## perovskite KNiF3 (Pm-3m)
HSEsol results
isotropic shear modulus: 47.6 GPa
isotropic Young's modulus: 122 GPa
isotropic Poisson's ratio: 0.279
elastic constant C11: 176 GPa
elastic constant C12: 49.7 GPa
elastic constant C13: 49.7 GPa
lab value: shear modulus = 45.6 GPa (perovskite, 298 K, Hill average of measured single-crystal constants, ultrasonic pulse), Poisson's ratio = 0.273 (perovskite, 298 K, Hill average of measured single-crystal constants, ultrasonic pulse)

## Na2WO4 (Fd-3m)
BEEF-vdW results
lattice constant a: 9.271 Å
lab value: a = 9.13 Å (spinel, 298 K)

## rocksalt ZrC
HSE06+D3 results
lattice constant a: 4.644 Å
lab value: a = 4.7 Å

## h-HoMnO3
r2SCAN+D4 results
isotropic shear modulus: 79.7 GPa
isotropic Young's modulus: 208 GPa
isotropic Poisson's ratio: 0.303
elastic constant C11: 239 GPa
elastic constant C12: 120 GPa
elastic constant C13: 137 GPa

## berthierite (FeSb2S4) (Pnma)
LDA results
spin moment of Fe: 0.00 μB

## B1 DyAs
HSEsol results
remark: 4f levels left out
computed band gap: 0.00 eV

## Zr2Co (I4/mcm, tetragonal)
rev-vdW-DF2 results
lattice constant a: 6.284 Å
lattice constant c: 5.469 Å
lab value: a = 6.36, c = 5.514 Å (303 K, powder XRD)

## Cs2AgSbCl6 double perovskite (Fm-3m)
HSE06, corrected for spin-orbit coupling results
computed least direct gap: 3.23 eV